First-principles data

Within DFT-PBEsol, monoclinic YGa3Al2N6 (P2, no. 3) (remark: doubtful: it relaxed to a cell whose proportions differ from the given one's by over 8%) is found to have a strong optical absorption onset E_onset at 10 μm⁻¹ of 3.519 eV, a R(589 nm) of 20.39 %, an index of refraction at 589 nm of 2.646, a 589 nm extinction coefficient of 0.000, an index of refraction at 193 nm of 2.538 and a 193 nm extinction coefficient of 1.916.
Within hybrid DFT (HSE06), the (100) surface of Sr2CuCrO3S (P4/nmm) (9.7 Å film) is found to have an ionisation energy of 3.9 eV.
Within DFT (r2SCAN), tetragonal Ba4Mg4Pb3Ge (I4mm, no. 107) is found to have a theoretical electronic band gap of 0.0 eV.
A substitutional Hg impurity at the Al site (Hg_Al) (site 4 of 6) in monoclinic Ru2NiAgAl6 (C2, no. 5) (substitution level 1/18) was studied in DFT (r2SCAN), where its average DOS within approximately ±0.4 eV of the Fermi level equals 0.229 states/eV per atom.
tetragonal VSiSb (P4/nmm, no. 129) was studied in DFT (r2SCAN), where its unit-cell parameter a equals 3.542 Å and its unit cell dimension c equals 7.804 Å.
a monoclinic InGa3AsSb3(0 1 0) slab (Cm, no. 8) (5.5-Å-thick slab) was studied in hybrid DFT (HSE06) (remark: doubtful), where its work function φ equals 4.5 eV.
a tetragonal Co5Pt4(1 1 0) slab (I4/mmm, no. 139) (11.1-Å-thick slab) was studied in DFT-PBEsol, where its γ_surf equals 2.2 J m-2.
A substitutional Br impurity at the Cl site (Br_Cl) in rhombohedral RhTe6Cl3 (R-3c, no. 167) (substitution level 1/12) was studied in vdW-DF3-opt1, where its theoretical largest gap near EF equals 0.916 eV and its theoretical occupied-unoccupied gap equals 0.916 eV.
A neutral La monovacancy (V_La) (site 2 of 2) in monoclinic La6CO5 (C2/m, no. 12) (supercell of 36 atoms) was studied in r²SCAN+rVV10, where its average DOS within approximately ±0.4 eV of the Fermi level equals 0.329 states/eV per atom.
a hexagonal Ta2CoAl3(10-10) slab (P63/mmc, no. 194) (8.8-Å-thick slab) was studied in DFT-PBEsol, where its average DOS within approximately ±0.2 eV of the Fermi level equals 0.568 states/eV per atom.
A neutral In-on-Ga antisite in CaIn2Ga2 (I4/mmm) (25-atom cell) was studied in r²SCAN+D3(BJ)-ATM, where its average DOS within approximately ±0.4 eV of the Fermi level equals 0.254 states/eV per atom.
A neutral Zr vacancy (next to 5 Ge, 5 Ti and 5 Zr) in Zr5Ti5Ge6 (Amm2) (32-atom cell) was studied in DFT (r2SCAN), where its average outward displacement of the defect's nearest neighbors equals -0.020 Å and its maximum host-atom displacement equals 0.098 Å.
Ba4In2Te5Se3 (P1) was studied in DFT (r2SCAN), where its average DOS within approximately ±0.4 eV of the Fermi level equals 0.095 states/eV per atom.
Within DFT-PBEsol, a tetragonal Hf2Si(1 0 0) slab (I4/mcm, no. 140) (6.5-Å-thick slab) is found to have an average DOS within approximately ±0.2 eV of the Fermi level of 0.835 states/eV per atom.
A substitutional Mg impurity at the Zn site (Mg_Zn) in hexagonal LaZnIn (P63mc, no. 186) (substitution level 1/8) was studied in DFT (r2SCAN), where its unit-cell parameter a equals 4.805 Å, its unit cell dimension c equals 7.853 Å, its mean dopant–neighbour distance over the 10 closest atoms equals 3.269 Å and its relative variation of the volume per atom equals 1.440 %.
A sheet of PdP2S6 (C2) (2 layers) was studied in r²SCAN+D3(BJ) (remark: doubtful), where its me* equals 0.65 m0.
Within DFT (r2SCAN), a 2D slab of monoclinic MnTe2S6 (C2/m, no. 12) (2-layer) is found to have an electron affinity (EA) of 5.6 eV.
Within hybrid DFT (HSE06), Ba2YInSe5 (P21) is found to have a theoretical largest gap near EF of 2.116 eV and a theoretical occupied-unoccupied gap of 2.116 eV. In experiments on Ba2YInSe5 (Cmc21), the band gap is 2.31 eV (powder, diffuse reflectance).
A (110) film of Sc3GaO (about 13 Å thick (on the ordered crystal's own axes), with Bi for the outermost Sc) was studied in DFT (LDA), where its work function φ equals 4.4 eV.
a tetragonal RuPtNi3Al5(1 1 0) slab (P4mm, no. 99) (4.2-Å-thick slab) was studied in PET-OMat-S (machine-learned potential), where its γ_surf equals 1.6 J m-2.
A substitutional Cr impurity at the Ta site (Cr_Ta) in anti-CdI2-type Ta2C (substitution level 1/18) was studied in DFT (r2SCAN), where its average DOS within approximately ±0.4 eV of the Fermi level equals 0.308 states/eV per atom.
A neutral Ru monovacancy (V_Ru) (site 1 of 4) in tetragonal Ti3Ru8Al5 (I4mm, no. 107) (vs. pure elements, 32 atoms/cell) was studied in PET-OMat-S (machine-learned potential), where its energy of formation equals 1.8 eV.
an orthorhombic In5PAs2Sb2(1 0 0) slab (Imm2, no. 44) (4.4-Å-thick slab) was studied in DFT (LDA) (remark: doubtful: it includes the strain energy of another functional's geometry), where its γ_surf equals 0.5 J m-2.
Within DFT (r2SCAN), a substitutional Ta impurity at the Zr site (Ta_Zr) in tetragonal Hf4ZrCu (P4/mmm, no. 123) (substitution level 1/4) is found to have an average DOS within approximately ±0.4 eV of the Fermi level of 0.975 states/eV per atom.
A neutral O self-interstitial (O_i) in tetragonal Zr3GeO8 (I-42m, no. 121) (supercell of 24 atoms) was studied in AM05, where its theoretical largest gap near EF equals 3.829 eV and its theoretical occupied-unoccupied gap equals 3.829 eV.
Within DFT (r2SCAN), a tetragonal TaRh(1 0 1) slab (P4/mmm, no. 123) (4.6-Å-thick slab) is found to have a work function φ of 4.7 eV.
a monoclinic MnFe2Ni3(1 0 0) slab (C2/m, no. 12) (14.9-Å-thick slab) was studied in r²SCAN+rVV10, where its work function φ equals 4.2 eV.
The (11-20) surface of CaPdSeO6 (P312) (10.0 Å film) was studied in MACE-MPA-0 (machine-learned potential), where its γ_surf equals 1.0 J m-2.
Within r²SCAN+rVV10, a substitutional Pd impurity at the Ni site (Pd_Ni) (next to 12 Ni) in cubic CoNi7 (Fm-3m, no. 225) (substitution level 1/28) is found to have an average DOS within approximately ±0.4 eV of the Fermi level of 1.011 states/eV per atom, a spin polarization near the Fermi level of -72.24 %, a total spin moment ms of the cell of 27.63 μ_B and a largest atomic spin magnetic moment of 1.961 μ_B.
triclinic Pt2TeSCl4 (P1, no. 1) was studied in r²SCAN+rVV10, where its bulk modulus B0 equals 25 GPa.
Within DFT-PBEsol, rhombohedral MgY4Zn2Al (R-3m, no. 166) is found to have an elastic stiffness constant C33 of 126.3 GPa, an elastic stiffness constant C44 of 26.83 GPa, an isotropic Poisson ratio (VRH) of 0.276, a longitudinal acoustic velocity (polycrystalline average) of 4.577 km/s, a polycrystalline shear wave velocity of 2.547 km/s and a Debye characteristic temperature from elastic data of 296.0 K.
Within DFT (LDA), Cs2BeO2 (C2/m) is found to have a mean high-frequency relative permittivity of 3.177 and a zero-frequency electronic refractive index (directional average) of 1.782.